DFT results

1. Cu3AsS4 in Pmn21, +0.75% biaxial strain in the (001) plane: GGA-PBEsol elastic strain energy 0.931 meV/atom, mean biaxial stress (tension positive) 1.249 GPa
2. MgPbAl4O8 in F-43m, #216: r²SCAN bulk modulus 184 GPa
3. PtPdSi2 in Pmn21, #31, ε_[100] = +0.5%, uniaxial: GGA-PBEsol length of lattice vector a 3.577 Å, b-axis lattice constant 5.535 Å, lattice constant c 5.954 Å, crystal density 10.08 g/cm³, mean nearest-neighbor separation 2.422 Å, minimum distance from Pt to its nearest neighbors 2.431 Å
4. ordered Sn1.5Ge1.5N4 in P-6, #174, (0001) in-plane biaxial strain of +1%: GGA-PBE me* 0.13 m_0
5. Na2MgSe2 in Ibam, #72, ε_[001] = -2.4%, uniaxial: GGA-PBEsol (remark: doubtful) direction-averaged hole mass mh (harmonic mean) 1.073 m_0
6. CsSbF6 in R-3, #148: SevenNet-l3i5 (machine-learned potential) cell volume per atom 19.7 A^3/atom [measured: volume 18.62 Å³/atom (diffraction)]
7. BaMgC2O6 in R-3m, +1.5% biaxial strain in the (10-10) plane: r²SCAN me* 0.94 m_0
8. PbO in Pmn21, #31, constrained to the SnO lattice: rev-vdW-DF2 (remark: doubtful) average of the 3 shortest interatomic distances from the Pb site 2.301 Å
9. WTi2VO8 in Pmmm, #47, ε_[100] = -0.5%, uniaxial: PW91 cell volume per atom 10.8 A^3/atom
10. ordered Hf0.8Ti0.2N in C2/m, #12, applied [010]–[001] shear of +4.5%: LDA (VWN) N(E) within ~0.2 eV of EF 0.350 states/eV per atom
11. RbMg2AsSe in I-4m2: GGA-PBE (remark: doubtful) orientationally averaged electronic relative permittivity εr,∞ 6.179, zero-frequency electronic refractive index (directional average) 2.486
12. ZrTe in P-6m2: GGA-PBEsol (remark: doubtful) N(E) within ~0.2 eV of EF 0.130 states/eV per atom